Computed values

SnReO4Cl in Pmn2_1, no. 31 by r2SCAN+rVV10 -> volume 17.2 Å^3/atom
Cs2Ag2PuTe4 in C2/m, no. 12 by r2SCAN+rVV10 -> volume 35.0 Å^3/atom
CoCuGa2 in P4/mmm, no. 123 by DFT-r2SCAN -> volume 12.4 Å^3/atom
Li2AgBi3Se6 in C2/m by DFT-r2SCAN -> volume 24.6 Å^3/atom
Cd2ZrF8 in I-42m, no. 121 by DFT-r2SCAN -> volume 13.4 Å^3/atom
Rb2SnBr5Cl in I4mm by r2SCAN+rVV10 -> volume 32.2 Å^3/atom
KAgFe2Br8 in P-3, no. 147 by r2SCAN+U+rVV10 -> volume 30.6 Å^3/atom
C6H8CdI2N4 in C2/c, no. 15 by r2SCAN+rVV10 -> volume 13.4 Å^3/atom; vs experiment: volume 14.04 Å³/atom (296 K, diffraction)